First-principles data

HSE06+D3 run on AgMgGaTe3 (P-4, tetragonal) finished: calculated energy band gap = 1.58 eV
HSE06 run on Rb8Ta6O19 (R-3, rhombohedral) finished: calculated energy band gap = 4.56 eV
an optimally tuned hybrid with spin-orbit coupling run on Mg2CdS3 (Fdd2, orthorhombic) finished: calculated energy band gap = 4.46 eV
DD-r2SCANH with spin-orbit coupling run on NaGaSiO4 (P63, hexagonal) finished: calculated energy band gap = 8.28 eV
r2SCAN+U run on Zr7SnMo8O32 (I-4, tetragonal) finished: calculated energy band gap = 2.77 eV
HSE06 run on SrAl2S4 (Fddd, orthorhombic) finished: calculated energy band gap = 4.82 eV
DD-r2SCANH with spin-orbit coupling run on MgZn2S3 (Cc) finished: calculated energy band gap = 4.45 eV
HSE06 run on ZrGeTe4 (Cmc21) finished: calculated energy band gap = 0.79 eV; vs experiment: band gap = 0.5 eV (photoresponse onset)
r2SCAN run on Ag2ZrTe3 (C2/m, monoclinic) finished: calculated energy band gap = 0.63 eV
r2SCAN+D4 run on TaNb2Te6 (C2/m) finished: calculated energy band gap = 0.00 eV
r2SCAN run on Sr2NiO3F (I4mm) finished: calculated energy band gap = 0.00 eV
r2SCAN run on La2AlS (Cmcm) finished: calculated energy band gap = 0.00 eV